[r2SCAN+D4] CH5NO2 (Pc), at 2 GPa: cell volume per atom = 7.7 Å³/atom
[DFT-PBEsol] Nb2FeIr3 (Cmmm): cell volume per atom = 14.4 Å³/atom
[DFT-PBEsol] Ti4CoHg (P4/mmm): cell volume per atom = 15.7 Å³/atom
[DFT (LDA)] Zr2TiS2Se4 (P3m1, trigonal), at 0.5 GPa: cell volume per atom = 21.0 Å³/atom
[r2SCAN+rVV10] niobium tungsten molybdenum sulfide (NbWMoS6) (P3m1, trigonal): cell volume per atom = 18.4 Å³/atom
[r2SCAN+rVV10] C6H8Cl2N2Pd (P2/c, monoclinic), +2% biaxial strain in the (010) plane: cell volume per atom = 11.6 Å³/atom; vs measured: unstrained C6H8Cl2N2Pd (P2/c): volume = 11.60 Å³/atom (296 K, diffraction)
[PET-MAD-S 1.6 (machine-learned potential)] UBa2Na2O2S4 (P-1, triclinic), +3.6% uniaxial strain along [001]: cell volume per atom = 23.7 Å³/atom; vs measured: unstrained UBa2Na2O2S4 (P-1): volume = 22.92 Å³/atom (100 K, diffraction)
[DFT (r2SCAN)] Nb3GaN (Cmcm), -0.8% biaxial strain in the (001) plane: cell volume per atom = 14.4 Å³/atom
[DFT (r2SCAN)] cubic NbC: cell volume per atom = 11.2 Å³/atom; vs measured: volume = 11.16 Å³/atom (diffraction)
[MACE-MPA-0 (machine-learned potential)] ZrMnIr (Imma), +1.5% biaxial strain in the (001) plane: cell volume per atom = 16.3 Å³/atom
[HSE12s] Cs2ScI5 (P4/mmm): cell volume per atom = 51.4 Å³/atom
[DFT-PBEsol] Re2CrMn3 intermetallic (R-3m, rhombohedral): cell volume per atom = 11.7 Å³/atom
[PET-MAD-S 1.6 (machine-learned potential)] Pt (R-3m, rhombohedral), -2% biaxial strain in the (0001) plane: cell volume per atom = 15.3 Å³/atom; vs measured: unstrained Pt (Fm-3m): volume = 15.08 Å³/atom (diffraction)
[EAM (force field)] TaPt2Ni (I4/mmm), +3% uniaxial strain along [001] (remark: doubtful: it relaxed to a cell whose proportions differ from the given one's by over 8%): cell volume per atom = 14.6 Å³/atom
[DFT-PBEsol] ordered Hg0.25Zn0.75S (Amm2, orthorhombic), Ima2 order: cell volume per atom = 20.7 Å³/atom
[AM05] MgCu2-type Al2La: cell volume per atom = 21.8 Å³/atom